## BP (boron monophosphide), (110)-oriented film, about 10 Å thick
HSE06@PBE results
electron affinity χ: 4.73 eV

## thortveitite-type indium pyrosilicate
MACE-MPA-0 (machine-learned potential) results
mean atomic volume: 12.4 A^3/atom
observed: volume = 11.89 Å³/atom (300 K, diffraction)